{"compound": "Cs3KRb2Au3I3", "space_group": "Cm", "method": "r2SCAN+D3(BJ)", "cell volume per atom [Å³ per atom]": 47}
{"compound": "CsLi2Bi", "space_group": "Pmmn", "method": "SCAN", "cell volume per atom [Å³ per atom]": 34}
{"compound": "Al4P3Sb", "space_group": "P3m1", "method": "MACE-MPA-0 (machine-learned potential)", "cell volume per atom [Å³ per atom]": 23}
{"compound": "Ba2CuPdGe6", "space_group": "Amm2", "method": "HSE06", "cell volume per atom [Å³ per atom]": 21}
{"compound": "Ag3AuS2", "space_group": "R-3m", "method": "LDA", "cell volume per atom [Å³ per atom]": 24, "experimental value": "Ag3AuS2 (P4132): volume = 19.13 Å³/atom (diffraction)"}
{"compound": "Au2InSn2Sb", "space_group": "P-4m2", "method": "HSE06", "cell volume per atom [Å³ per atom]": 25}
{"compound": "YCoAl5", "space_group": "P4/mmm", "method": "r2SCAN-L", "cell volume per atom [Å³ per atom]": 17}
{"compound": "KCu4P3", "space_group": "R-3m", "method": "LDA", "cell volume per atom [Å³ per atom]": 16}
{"compound": "TiNiIn5", "space_group": "P4/mmm", "method": "BEEF-vdW", "cell volume per atom [Å³ per atom]": 22}
{"compound": "Tl2LiAgThO4", "space_group": "Cm", "method": "PBEsol", "cell volume per atom [Å³ per atom]": 19}
{"compound": "In3BP3As", "space_group": "R3m", "method": "HSE06", "cell volume per atom [Å³ per atom]": 23}
{"compound": "Cd2Zr3O8", "space_group": "C2/m", "system": "-2.4% uniaxial strain along [001]", "method": "r2SCAN", "cell volume per atom [Å³ per atom]": 14}